{"compound": "10H-ZnS", "system": "+3% [11-20] uniaxial strain, lateral dimensions fixed", "method": "Stillinger-Weber (force field)", "total energy per atom referenced to zero strain [meV atom⁻¹]": 5.705, "axial stress under uniaxial loading (tensile positive) [GPa]": 3.172}
{"compound": "orthorhombic BaTiO3", "system": "+3% uniaxial strain parallel to [010]", "method": "rigid-ion Morse (force field)", "remark": "doubtful", "minimum optical phonon frequency ω_min at the Γ point (imaginary modes negative) [cm^-1]": 179.1}
{"compound": "Ti2NbMoAl12", "space_group": "P4/mmm, #123", "method": "PBEsol", "density of electronic states g(E) within roughly 0.4 eV on either side of the Fermi level [states/eV per atom]": 0.343}
{"compound": "thenardite (Na2SO4)", "system": "biaxially strained by +3% in the (001) plane", "method": "MACE-MPA-0+D3(BJ) (machine-learned potential)", "atomic volume [Å3/atom]": 13.3, "experimental value": "unstrained Na2SO4 (Fddd): volume 12.67 Å³/atom (diffraction)"}
{"compound": "chalcopyrite AgGaSe2", "method": "r2SCAN", "bulk modulus [GPa]": 58, "experimental value": "bulk modulus 59.8 GPa (chalcopyrite)"}
{"compound": "AlN", "system": "-2.4% uniaxial strain parallel to [11-20]", "method": "GW (G0W0 from PBE)", "computed direct gap E_g,dir [eV]": 5.963, "experimental value": "unstrained AlN (wurtzite, P63mc): band gap 6.2 eV (298 K)"}
{"compound": "HfNbGe2O8", "space_group": "P-4m2, #115", "system": "pressurized to 4.5 GPa", "method": "LDA", "density of electronic states g(E) within roughly 0.4 eV on either side of the Fermi level [states/eV per atom]": 0.175}
{"compound": "AuCu3Sn4", "space_group": "C2/m, #12", "method": "MACE-MPA-0 (machine-learned potential)", "modulus of rigidity (Hill average) [GPa]": 21.55, "Hill Young's modulus E_H [GPa]": 58.72}
{"compound": "InScN2", "space_group": "P3m1", "system": "P3m1 order with 38% unlike pairs", "method": "PBE", "computed band gap [eV]": 1.14}
{"compound": "α-PbO2-type SnO2", "space_group": "Pbcn", "method": "vdW-DF-cx", "atomic volume [Å3/atom]": 12.0, "experimental value": "SnO2 (P42/mnm): volume 11.92 Å³/atom (diffraction)"}
{"compound": "MnAs2O6", "space_group": "P-31m, #162", "method": "PBEsol", "magnetic moment per atom [μB per atom]": 0.56}
{"compound": "ZrBrCl", "space_group": "P4/nmm, #129", "system": "using the TiBrCl cell parameters", "method": "PBE", "average nearest-neighbor distance [Å]": 2.772, "Zr-site bond length averaged over the 8 nearest neighbours [Å]": 2.805}
{"compound": "Pb2ZrTiO6", "space_group": "Amm2", "system": "+0.75% biaxial strain in the (001) plane", "method": "mBJ", "computed band gap [eV]": 2.93}
{"compound": "SnGeO4", "space_group": "P-3m1, #164", "system": "biaxially strained by +1% in the (0001) plane", "method": "rVV10", "atomic volume [Å3/atom]": 12.7}
{"compound": "HfZrVN3", "space_group": "P3m1, #156", "method": "PET-OMat-S (machine-learned potential)", "remark": "without LO-TO splitting", "top zone-centre optical mode [cm^-1]": 535}
{"compound": "Al3PSb2", "space_group": "P3m1", "method": "PBEsol+D3(BJ)", "remark": "doubtful: it includes the strain energy of another functional's geometry", "formation enthalpy [eV per atom]": -0.12}
{"compound": "Pt2Pd2GeSi3", "space_group": "Pm, #6", "system": "-2.25% uniaxial strain parallel to [010]", "method": "PBEsol", "longest Pt–neighbour distance in the first coordination sphere [Å]": 2.961, "average Poisson strain [%]": 0.944}
{"compound": "ZnNi3O4", "space_group": "R-3m, #166", "method": "PBEsol+U", "largest atomic spin magnetic moment [Bohr magnetons]": 1.704}
{"compound": "NaTl3Li4S4", "space_group": "P-43m", "method": "HSE06", "computed band gap [eV]": 1.49}
{"compound": "TaNbAs2", "space_group": "Imm2, #44", "system": "biaxially strained by -0.5% in the (001) plane", "method": "optB88-vdW", "atomic volume [Å3/atom]": 17.9}
{"compound": "Ge5Si9", "space_group": "C2, #5", "system": "biaxially strained by +1.6% in the (001) plane", "method": "PBEsol", "computed direct gap E_g,dir [eV]": 0.762}
{"compound": "Sc2In2Al3N7", "space_group": "R3m, #160", "method": "PBEsol", "m_h* (harmonic average over directions) [m_0]": 0.621}
{"compound": "Zn3S2Se", "space_group": "P3m1, #156", "system": "biaxially strained by +1.5% in the (0001) plane", "method": "Stillinger-Weber (force field)", "atomic volume [Å3/atom]": 21.1}
{"compound": "spinel Co3S4", "system": "[110], [001] shear strain component = +2.4%", "method": "PBE", "density of electronic states g(E) within roughly 0.4 eV on either side of the Fermi level [states/eV per atom]": 0.664, "total energy per atom referenced to zero strain [meV atom⁻¹]": 1.299, "shear stress [GPa]": 1.234}